Computed values

compound, symmetry, case, theory, remark, volume [Å³ per atom], measured
K2TaBr6, Fm-3m, -1.2% uniaxial strain along [110], r²SCAN, -, 32, -
Co5Al7, Amm2, -, MACE-MPA-0 (machine-learned potential), -, 13, -
ZnIn2GeO6, No. 146, -2.4% uniaxial strain along [0001], MACE-MPA-0+D3(BJ) (machine-learned potential), -, 11, -
LiS, No. 194, -, HSE, -, 16, -
Rb2NbO3F, No. 107, -, GGA-PBEsol, -, 16, -
CO2-III, -, -, rVV10, doubtful: two programs disagree under rVV10, 14, "CO2 (Pa-3): volume 14.82 Å³/atom (150 K, diffraction)"
PbS2, P42/nmc, -, DFT-LDA, -, 24, -
Y3TiCo8, No. 160, at 2.5 GPa, GGA-PBEsol, -, 13, -
C2H9N11O8, No. 15, at 1 GPa, HSE06+D3(BJ), -, 9, "C2H9N11O8 (C2/c) at ambient pressure: volume 9.46 Å³/atom (298 K, diffraction)"
VTe2, No. 186, +2.25% biaxial strain in the (0001) plane, r²SCAN+rVV10, doubtful, 27, unstrained VTe2 (C2/m): volume 24.47 Å³/atom (diffraction)
MgInAlTe4, I-4, -, GGA-PBEsol, -, 33, -
CdSb2, Pa-3, -, r²SCAN, -, 29, -